| compound | space group | system | method | remark | result | experimental value |
|---|---|---|---|---|---|---|
| TaN | P-62m | - | r2SCAN | - | near-Fermi-level density of states (DOS, window half-width ≈ 0.2 eV) 0.084 states/eV per atom | - |
| orthorhombic Ba2 O6 Sc1 Ta1 | Pmm2, No. 25 | [100] axis strained uniaxially by -3% | PBE | - | strain energy Es 11.26 meV/atom; uniaxial stress σ (positive in tension) -8.418 GPa | - |
| tetragonal Mo1 O6 W1 | P4mm, No. 99 | ε_biax = -2.4% in the (001) plane, all other strains zero | PET-OMat-S (machine-learned potential) | - | minimum optical phonon frequency ω_min at the Γ point (imaginary modes negative) -137.9 1/cm | - |
| PbTiO3 | P4mm | - | LDA | - | static relative permittivity 143.6 | static permittivity = 200 (ceramic, approximate) |
| rock-salt cadmium(II) oxide | - | - | PBE | - | compression modulus 126 GPa | bulk modulus = 148 GPa (halite, static compression) |
| SiCl3 | C2/m | +4.5% shear strain between [010] and [100] | HSE06@PBE | - | calculated Eg (direct) 6.199 eV | - |
| Al2AsSb | F-43m | - | PBEsol | - | formation enthalpy -0.23 eV per atom | - |
| orthorhombic C3 Si1 | Imm2, No. 44 | [100] axis strained uniaxially by +3% | Tersoff (force field) | doubtful: it relaxed to a cell whose proportions differ from the given one's by over 8% | strain energy Es 72.60 meV/atom; uniaxial stress σ (positive in tension) 58.27 GPa | - |
| tetragonal Ga1 N3 Sc2 | I4/mmm, No. 139 | - | r2SCAN | - | minimum optical phonon frequency ω_min at the Γ point (imaginary modes negative) 50.57 1/cm | - |
| CsCl-type CsI | Pm-3m | - | PBEsol | without LO-TO splitting | maximum zone-center phonon frequency (no LO-TO splitting) 59 1/cm | highest zone-centre phonon = 63.71 cm⁻¹ (measured phonon dispersion) |
| hexagonal Ga1 In1 S6 Y2 | P-6m2, No. 187 | at 6 GPa | LDA | - | calculated Eg (direct) 0.568 eV | - |
| trigonal C1 Cl1 Ga1 | P-3m1, No. 164 | - | rev-vdW-DF2 | - | calculated E_gap 0.00 eV | - |